Simulation summary

formula & symmetry & theory & result & measured \\
\hline
barium copper tin sulfide & C2 & r2SCAN shifted to the HSE06 gap & refractive index at long wavelengths 2.45; electronic permittivity 6.03; refractive index at 589 nm 2.77; birefringence at long wavelengths 0.340; birefringence at 589 nm 0.616; onset of direct absorption at 1 per μm 2.19 eV & BaCu2SnS4 (trigonal P31): electronic permittivity = 4.8 (film, spectroscopic ellipsometry) \\
K2Cu2PaS4 & C2/m & r2SCAN meta-GGA & electron effective mass 3.00 electron masses & - \\
iron(II) diphosphate & P21/c & r2SCAN+U & mean Bader basin volume (Fe) 10.3 Å³; mean Bader basin volume (P) 2.7 Å³; mean Bader basin volume (O) 13.7 Å³ & - \\
ZnRhPuO6 & P-31c & r2SCAN meta-GGA & magnetic moment 0.00 μB per atom & - \\